Calculated properties

Task: estimate the r2SCAN0 result for chalcopyrite CuGaS2 in I-42d.
Answer: clamped-ion dielectric permittivity ε(∞) 5.96
Experimentally, CuGaS2 (I-42d) has an electronic permittivity of 6.15 (298 K).

Q: What does r²SCAN give for MgO₅Te₂ in Pbcn?
A: The clamped-ion dielectric permittivity ε(∞) is 4.15.

Q: What does LDA give for CsCl-type TlBr in Pm-3m?
A: The clamped-ion dielectric permittivity ε(∞) is 7.20.
Measurements on it find an electronic permittivity of 5.34 (290 K).

Q: What does revPBE give for α-MoO₄Zn?
A: The clamped-ion dielectric permittivity ε(∞) is 3.49.

Task: estimate the r²SCAN result for zinc blende AlP.
Answer: clamped-ion dielectric permittivity ε(∞) 7.33
When it is measured, the electronic permittivity is 7.5 (zinc-blende).

Task: estimate the r2SCANh result for 1:2 ordered perovskite Ba₃MgO₉Ta₂.
Answer: clamped-ion dielectric permittivity ε(∞) 4.09

Q: What does B3LYP give for B₂BaCuO₅ in C2?
A: The clamped-ion dielectric permittivity ε(∞) is 2.93.

Task: estimate the RPBE result for chalcopyrite P₂SiZn in I4̄2d.
Answer: clamped-ion dielectric permittivity ε(∞) 10.4
Experimentally, it has an electronic permittivity of 9.68 (along c, 300 K, infrared reflectivity).

Q: What does r²SCAN give for corundum-type Mg₄Nb₂O₉ (using r2SCAN+D4 cell and atomic positions)?
A: The clamped-ion dielectric permittivity ε(∞) is 3.80.

Task: estimate the GGA-PBE result for α-KNO₃.
Answer: clamped-ion dielectric permittivity ε(∞) 2.05

Task: estimate the LDA result for barite-type O₄PbS.
Answer: clamped-ion dielectric permittivity ε(∞) 3.90

Q: What does PBE0 give for X2-O₅SiY₂ in C2/c?
A: The clamped-ion dielectric permittivity ε(∞) is 3.14.
As measured, O5SiY2 (C2/c) has an electronic permittivity of 3.11 (least principal value, infrared generalized ellipsometry).

Q: What does BLYP give for hexagonal CdSe?
A: The clamped-ion dielectric permittivity ε(∞) is 8.66.
Experimentally, CdSe (P63mc) has an electronic permittivity of 6.

Q: What does GGA-PBEsol give for Al₂Be₃O₁₈Si₆ beryl?
A: The clamped-ion dielectric permittivity ε(∞) is 2.55.

Q: What does BLYP give for monazite O₄PSm?
A: The clamped-ion dielectric permittivity ε(∞) is 3.41.

Q: What does HSE give for spinel CoCr2O4 in Fd-3m (on the r2SCAN structure) (remark: on the structure from r²SCAN)?
A: The clamped-ion dielectric permittivity ε(∞) is 4.72.